crystal & space group & system & method & average volume per atom [Å³/atom] & measured \\
\hline
Ru5Al2 & R-3m & - & SevenNet-0 (machine-learned potential) & 13.8 & - \\
Y3MgPt4Sb4 & P-43m & - & DFT-LDA & 22.1 & - \\
CoNiCuSn2 & P3m1 & - & DFT (PBEsol) & 15.4 & - \\
SrY3Zn2 & P4/mmm & - & DFT (PBEsol) & 27.3 & - \\
HfTaCSb & P63mc & - & AM05 & 16.2 & - \\
Zr2VFe3 & R-3m & at 16 GPa & DFT (PBEsol) & 13.0 & - \\
ordered Zr0.5Hf0.5N & R-3m & - & DFT-LDA & 11.4 & - \\
ScRu3B2 & P6/mmm & - & HSE06 hybrid DFT & 12.4 & - \\
ordered Mg0.5Zn0.5O & Cmmm & - & WC & 12.5 & - \\
SmSb2O4Br & P4/mmm & - & HSE06 hybrid DFT & 16.6 & - \\
WMoSn & I4/mmm & at 4.5 GPa & r2SCAN meta-GGA & 18.2 & - \\
HfNbO4 & I-4m2 & at 4 GPa & MACE-MPA-0 (machine-learned potential) & 13.4 & - \\
Y2PdAg & Fm-3m & - & MACE-MPA-0 (machine-learned potential) & 23.0 & - \\
CaAg2Au3 & R3m & - & HSE06 hybrid DFT & 20.2 & - \\
InGa5AlAs7 & R3m & - & PET-OMat-S (machine-learned potential) & 24.6 & - \\
strontium hexafluorozirconate & Fm-3m & - & r2SCAN meta-GGA & 21.8 & - \\
Al7As2Sb5 & R3m & - & r2SCAN-L & 27.4 & - \\
SrCO3 & R3m & +0.75% uniaxial strain along [0001] & DFT-LDA & 12.0 & unstrained SrCO3 (Pnma): volume 12.84 Å³/atom (diffraction) \\
BaPbMo2O8 & I-4 & - & vdW-DF-C09 & 15.5 & - \\
Na2CdF6 & Fm-3m & - & r2SCAN meta-GGA & 13.6 & - \\
ScMnFeCo3 & R3m & - & DFT (PBEsol) & 12.5 & - \\
Cu2GeS2Se & Imm2 & +0.5% biaxial strain in the (001) plane & HISS & 19.6 & - \\
CuZnBi & Cmcm & - & optPBE-vdW & 21.2 & - \\
tetragonal barium molybdate & - & - & DFT (PBEsol) & 16.4 & volume 16.67 Å³/atom (298 K, diffraction) \\